zinc-blende indium phosphide, -0.75% equibiaxial strain in (001) | PET-MAD-S 1.6 (machine-learned potential) | energy relative to the unstrained cell: 0.745 meV/atom | mean in-plane stress, positive in tension: -0.615 GPa
Al2PAs [R-3m] | GFN1-xTB (tight binding) | lowest optical phonon at the zone centre (negative if imaginary): 155.7 cm⁻¹
AlGaO3 [R3m], +0.5% equibiaxial strain in (0001) | DFT-LDA | theoretical smallest direct gap: 1.902 eV; vs experimental value: AlGaO3 (alloy, R-3c): band gap 6.45 eV (film, XPS energy-loss onset)
face-centered cubic platinum | DFT (PBEsol) | bulk modulus: 288 GPa; vs experimental value: bulk modulus 280 GPa (isothermal)
alpha-tin [Fd-3m], ε_[111] = +1%, uniaxial | PW91+SOC | theoretical band gap: 0.0 eV; vs experimental value: unstrained Sn (α, Fd-3m): band gap 0.0 eV (0 K)
half-Heusler NiYSb, ε_[001] = -1.5%, uniaxial | PET-OMat-S (machine-learned potential) | volume: 21 Å³/atom; vs experimental value: unstrained NiYSb (F-43m): volume 20.96 Å³/atom (diffraction)
Be [P63/mmc] | DFT (PBEsol) | resistivity from phonons at 300 K (along c): 4.270 μΩ cm | electron-phonon coupling constant λ: 0.164; vs experimental value: resistivity 4.19 μΩ cm (along c, 293 K, critical evaluation of published data), electron–phonon coupling constant 0.24 (crystalline state)
ordered AlSb0.5P0.5 [P3m1] | PET-OMAD-S (machine-learned potential) (remark: without LO-TO splitting) | highest zone-center phonon frequency: 399 cm-1
calcium fluoride [Fm-3m] | PET-OMat-S (machine-learned potential) | volume: 14 Å³/atom; vs experimental value: volume 13.59 Å³/atom (298 K, diffraction)
wurtzite Si0.5Ge0.5, +1.2% equibiaxial strain in (0001) | DFT (PBEsol) (remark: doubtful: the gap is so narrow that the bands may be inverted) | mean electron effective mass: 0.12 m_e
ordered Mg0.5Zn0.5O [P4/mmm], +1.6% equibiaxial strain in (110) | rigid-ion Morse (force field) | volume: 9 Å³/atom
beta-LiAl [Fd-3m], at 10 GPa | r2SCAN meta-GGA | density of states within about 0.2 eV of the Fermi level: 0.123 states/eV per atom | resistivity times mean free path, ρλ (mean over directions): 38.93 10⁻¹⁶ Ω m²
Ga2Nb [P6/mmm] | DFT (PBE) | volume: 16 Å³/atom
ScS [P63/mmc] | optB88-vdW | theoretical band gap: 0.0 eV; vs experimental value: ScS (Fm-3m): band gap 0 eV (metallic, no gap)
zinc-blende aluminum arsenide [F-43m], under 2 GPa pressure | PET-OMat-S (machine-learned potential) | volume: 23 Å³/atom; vs experimental value: AlAs (F-43m) at ambient pressure: volume 22.67 Å³/atom (diffraction)
B2 cobalt aluminide [Pm-3m] | DFT (PBE) | bulk modulus: 180 GPa; vs experimental value: bulk modulus 162 GPa